{"compound": "Ni2CuIn", "space_group": "#139", "method": "r²SCAN", "volume [Å³/atom]": 12.9}
{"compound": "ScAsO3", "space_group": "#160", "method": "r²SCAN", "volume [Å³/atom]": 14.5}
{"compound": "Sc2H3As3O9", "space_group": "Pnma", "method": "r²SCAN", "volume [Å³/atom]": 12.8}
{"compound": "BaZnOTe", "space_group": "#186", "method": "r²SCAN", "volume [Å³/atom]": 25.9}
{"compound": "YbNi2", "space_group": "#227", "method": "r²SCAN", "volume [Å³/atom]": 14.6, "experiment": "volume 14.91 Å³/atom (diffraction)"}
{"compound": "CaMoO3", "space_group": "Pnma", "method": "r2SCAN+U+rVV10", "volume [Å³/atom]": 11.9, "experiment": "volume 11.84 Å³/atom (diffraction)"}
{"compound": "Mg2ZnO3", "space_group": "P-3m1", "method": "r2SCANh", "volume [Å³/atom]": 9.4}
{"compound": "BaCu2Ga", "space_group": "#166", "method": "r2SCAN+rVV10", "volume [Å³/atom]": 22.1}
{"compound": "Sc12Ni6In", "space_group": "#204", "method": "r²SCAN", "volume [Å³/atom]": 19.3}
{"compound": "Ca3Fe2Si4O14", "space_group": "#14", "method": "r2SCAN+U", "volume [Å³/atom]": 12.3}
{"compound": "Ti3Nb3N", "space_group": "#227", "method": "r²SCAN", "volume [Å³/atom]": 15.5}
{"compound": "ScNbGe", "space_group": "#129", "method": "PBEsol", "volume [Å³/atom]": 18.5}
{"compound": "Cd2TeSe", "space_group": "#115", "method": "r²SCAN", "volume [Å³/atom]": 31.9}
{"compound": "BaYb2CoO5", "space_group": "#62", "method": "r2SCAN+U", "volume [Å³/atom]": 13.4, "experiment": "volume 13.40 Å³/atom (diffraction)"}
{"compound": "CrFeCo4Al2", "space_group": "#166", "method": "r²SCAN", "volume [Å³/atom]": 11.3}
{"compound": "C15 LaAl2", "method": "r2SCAN+rVV10", "volume [Å³/atom]": 22.2}